r2SCANh predicts that chalcopyrite copper gallium sulfide (No. 122) has an elastic modulus C33 of 121 GPa, an elastic modulus C44 of 54.7 GPa and an elastic modulus C66 of 54.8 GPa. r2SCAN+rVV10 predicts that rhombohedral boron carbide has an elastic modulus C33 of 548 GPa, an elastic modulus C44 of 154 GPa and an elastic modulus C66 of 204 GPa. optB88-vdW predicts that delafossite PdCrO2 has an elastic modulus C33 of 497 GPa, an elastic modulus C44 of 47.6 GPa and an elastic modulus C66 of 62.2 GPa. revPBE+D3 predicts that diamond-cubic germanium (No. 227) has an elastic modulus C33 of 111 GPa, an elastic modulus C44 of 61.4 GPa and an elastic modulus C66 of 61.4 GPa. In experiments on it, the C44 is 67 GPa (diamond, single crystal). DFT-LDA gives delta-molybdenum mononitride (No. 186) an elastic modulus C33 of 836 GPa, an elastic modulus C44 of 304 GPa and an elastic modulus C66 of 194 GPa. MS2 predicts that hcp holmium (No. 194) has an elastic modulus C33 of 92.3 GPa, an elastic modulus C44 of 28.8 GPa and an elastic modulus C66 of 28.9 GPa. Experiment gives it a C33 of 79.6 GPa (single crystal) and a C44 of 25.9 GPa (single crystal). optB88-vdW gives body-centered cubic molybdenum an elastic modulus C33 of 461 GPa, an elastic modulus C44 of 97.2 GPa and an elastic modulus C66 of 97.2 GPa. Experimentally, it has a C44 of 110 GPa (bcc). revTPSS gives Bi2Ga4O9 (No. 55) an elastic modulus C33 of 197 GPa, an elastic modulus C44 of 60.3 GPa and an elastic modulus C66 of 69.0 GPa. B3LYP predicts that α-beryllium oxide has an elastic modulus C33 of 494 GPa, an elastic modulus C44 of 151 GPa and an elastic modulus C66 of 171 GPa. When it is measured, the C33 is 491.6 GPa (wurtzite, single crystal, 298 K, adiabatic), the C44 is 153 GPa (bromellite) and the C66 is 163 GPa (single crystal). revPBE+D3 predicts that chromium aluminum carbide MAX phase (No. 194) has an elastic modulus C33 of 393 GPa, an elastic modulus C44 of 154 GPa and an elastic modulus C66 of 154 GPa. HSE06 hybrid DFT gives B1 sodium iodide an elastic modulus C33 of 31.0 GPa, an elastic modulus C44 of 7.5 GPa and an elastic modulus C66 of 7.5 GPa. In experiments on it, the C44 is 7.36 GPa (rocksalt). rev-vdW-DF2 predicts that barringerite (diiron phosphide) has an elastic modulus C33 of 299 GPa, an elastic modulus C44 of 106 GPa and an elastic modulus C66 of 95.2 GPa. vdW-DF-cx predicts that bismuth zinc oxyborate (Bi2ZnB2O7) (No. 32) has an elastic modulus C33 of 172 GPa, an elastic modulus C44 of 56.5 GPa and an elastic modulus C66 of 44.9 GPa. HSE06 hybrid DFT predicts that lithium azide (LiN3) (No. 12) has an elastic modulus C33 of 146 GPa, an elastic modulus C44 of 1.8 GPa and an elastic modulus C66 of 15.3 GPa. r2SCAN+D3 gives orthorhombic lanthanum gallate an elastic modulus C33 of 341 GPa, an elastic modulus C44 of 107 GPa and an elastic modulus C66 of 92.2 GPa. LAK gives fcc Ca (Fm-3m) an elastic modulus C33 of 23.9 GPa, an elastic modulus C44 of 19.1 GPa and an elastic modulus C66 of 19.1 GPa. Experiment gives Ca (Fm-3m) a C44 of 14 GPa (single crystal). BEEF-vdW gives sodalite-type Ca4Al6WO16 (No. 217) an elastic modulus C33 of 107 GPa, an elastic modulus C44 of 52.6 GPa and an elastic modulus C66 of 52.6 GPa. revPBE+D3 gives rock-salt VN (Fm-3m) an elastic modulus C33 of 713 GPa, an elastic modulus C44 of 128 GPa and an elastic modulus C66 of 128 GPa. Measurements on VN (Fm-3m) find a C44 of 133 GPa (film, line-focus acoustic microscopy). LAK predicts that α-magnesium bismuthide has an elastic modulus C33 of 69.9 GPa, an elastic modulus C44 of 10.2 GPa and an elastic modulus C66 of 16.2 GPa. RPBE predicts that Mn2Al3Si3O11(OH)3 (P21/m) has an elastic modulus C33 of 224 GPa, an elastic modulus C44 of 43.2 GPa and an elastic modulus C66 of 79.3 GPa. SCAN gives In (I4/mmm) an elastic modulus C33 of 45.0 GPa, an elastic modulus C44 of 0.7 GPa and an elastic modulus C66 of 9.3 GPa. Experimentally, it has a C33 of 45.2 GPa (body-centered tetragonal, single crystal, 298 K, adiabatic), a C44 of 6.55 GPa (single crystal, 293 K) and a C66 of 12 GPa (tetragonal, In type). DFT (PBEsol) gives 1T-VSe2 (P-3m1) an elastic modulus C33 of 27.9 GPa, an elastic modulus C44 of 14.2 GPa and an elastic modulus C66 of 57.7 GPa. SCAN predicts that chromium(III) oxychloride (CrOCl) (No. 59) has an elastic modulus C33 of 15.7 GPa, an elastic modulus C44 of 13.5 GPa and an elastic modulus C66 of 62.3 GPa. optB88-vdW predicts that orthorhombic samarium aluminate has an elastic modulus C33 of 379 GPa, an elastic modulus C44 of 140 GPa and an elastic modulus C66 of 144 GPa. MS2 gives potassium sulfate (K2SO4) (No. 62) an elastic modulus C33 of 56.6 GPa, an elastic modulus C44 of 10.6 GPa and an elastic modulus C66 of 19.1 GPa. PBE0 gives ZnCr2O4 (Fd-3m) an elastic modulus C33 of 289 GPa, an elastic modulus C44 of 99.9 GPa and an elastic modulus C66 of 99.9 GPa. RPBE gives hauerite (manganese disulfide) (No. 205) an elastic modulus C33 of 90.1 GPa, an elastic modulus C44 of 32.6 GPa and an elastic modulus C66 of 32.6 GPa. r2SCAN meta-GGA predicts that cesium silver bismuth chloride double perovskite (No. 225) has an elastic modulus C33 of 45.6 GPa, an elastic modulus C44 of 8.8 GPa and an elastic modulus C66 of 8.8 GPa. Measurements on Cs2AgBiCl6 (Fm-3m) find a C44 of 8.6 GPa (give or take 1, at 293 K, by Brillouin light scattering, on a single crystal). vdW-DF-cx predicts that Na3Li(SO4)2·6H2O (No. 161) has an elastic modulus C33 of 51.8 GPa, an elastic modulus C44 of 14.0 GPa and an elastic modulus C66 of 16.6 GPa. r2SCAN+D4 gives cubic barium fluoride (No. 225) an elastic modulus C33 of 95.1 GPa, an elastic modulus C44 of 26.5 GPa and an elastic modulus C66 of 26.5 GPa. When it is measured, the C44 is 25.68 GPa (single crystal, 298 K). revPBE gives hexagonal magnesium diboride an elastic modulus C33 of 257 GPa, an elastic modulus C44 of 68.0 GPa and an elastic modulus C66 of 178 GPa. PBE0 gives rock-salt BaO (Fm-3m) an elastic modulus C33 of 127 GPa, an elastic modulus C44 of 37.2 GPa and an elastic modulus C66 of 37.2 GPa. Experimentally, BaO (Fm-3m) has a C44 of 34 GPa (NaCl structure).